Computed values

AlGa<sub>3</sub>P<sub>2</sub>As<sub>2</sub> in Pm by LDA → volume 21 Å3/atom
Li<sub>3</sub>LaAg<sub>4</sub> in Im-3m by PBEsol → volume 20 Å3/atom
YInScAlN<sub>4</sub> in P2/m by PET-OMat-S+D3(BJ) (machine-learned potential) → volume 12 Å3/atom
Ca3S2Se in P-6m2 by r²SCAN → volume 24 Å3/atom
AlGaMgO<sub>4</sub> in R3m by PET-MAD-S 1.6 (machine-learned potential) → volume 10 Å3/atom
Cu<sub>2</sub>NiSn in P2<sub>1</sub>/m by AM05 → volume 13 Å3/atom; vs experiment: Cu2NiSn (Fm-3m): volume 13.26 Å³/atom (diffraction)
SnSiO<sub>4</sub> in I4<sub>1</sub>md by PBEsol → volume 10 Å3/atom
CsTlSnCl<sub>6</sub> in F-43m by r2SCAN+rVV10 → volume 28 Å3/atom
rhombohedral graphite (C) in R-3m by vdW-DF → volume 9 Å3/atom; vs experiment: volume 8.74 Å³/atom (diffraction)
FeSi-type PtAl by PBEsol → volume 14 Å3/atom
InGaO<sub>3</sub> in R-3 by SevenNet-l3i5 (machine-learned potential) → volume 12 Å3/atom; vs experiment: InGaO3 (P63/mmc): volume 11.42 Å³/atom (diffraction)
CdZnTe<sub>2</sub> in P-4m2 by MACE-MPA-0+D3(BJ) (machine-learned potential) → volume 32 Å3/atom
Na<sub>4</sub>SeS<sub>5</sub> in Cm by PET-OMat-S+D3(BJ) (machine-learned potential) → volume 21 Å3/atom
Pt<sub>2</sub>B in P6<sub>3</sub>/mmc by PBE → volume 13 Å3/atom
Sn<sub>2</sub>ZnO<sub>3</sub> in P2<sub>1</sub>/m by PBE+D3 → volume 18 Å3/atom
RuIrSi<sub>4</sub> in R-3m by PBEsol → volume 15 Å3/atom